DFT results

r2SCAN predicts that tetragonal CsNaV2O6 (I4/m) has a volume of 18.8 Å³ per atom.

PBE predicts that triclinic MnVO4 (P-1) has a volume of 10.2 Å³ per atom.

r2SCAN predicts that orthorhombic LaTi2O4 (Cmcm) has a volume of 11.7 Å³ per atom.

r2SCAN predicts that TlAuCl2 (Pa-3) (no spin) has a volume of 30.9 Å³ per atom.

r2SCAN gives monoclinic CaMnAs2 (P21/m) a volume of 21.2 Å³ per atom.

PBE gives orthorhombic ReCoP (Pnma) a volume of 11.9 Å³ per atom.

r2SCAN+rVV10 predicts that NaAu2AsP2 (C2/c) has a volume of 20.2 Å³ per atom.

r2SCAN predicts that orthorhombic ThPd (Pnma) has a volume of 24.4 Å³ per atom. When ThPd (Pnma) is measured, the volume is 24.25 Å³/atom (diffraction).

r2SCAN gives tetragonal ScW4Al8 (I4/mmm) a volume of 16.9 Å³ per atom.

PBE predicts that rutile tungsten dioxide (P42/mnm) (no spin) has a volume of 11.2 Å³ per atom. In experiments on WO2 (P21/c), the volume is 11.09 Å³/atom (diffraction).

r2SCAN predicts that monoclinic Cs3RhF6 (C2/m) has a volume of 21.3 Å³ per atom.

r2SCAN+rVV10 predicts that monoclinic CsInSb2 (C2/m) has a volume of 38.6 Å³ per atom.

r2SCAN+rVV10 gives SrGa2Te4 (I-4) a volume of 34.0 Å³ per atom. As measured, SrGa2Te4 (Cccm) has a volume of 32.54 Å³/atom (diffraction).

r2SCAN+U gives Co2TeO6 (P-31c) a volume of 10.4 Å³ per atom.

HSE06+D3 predicts that cubic Tl2ZnSe4 (Fd-3m) has a volume of 25.2 Å³ per atom.

r2SCAN+rVV10 gives FeBrCl2 (C2/m) a volume of 24.3 Å³ per atom.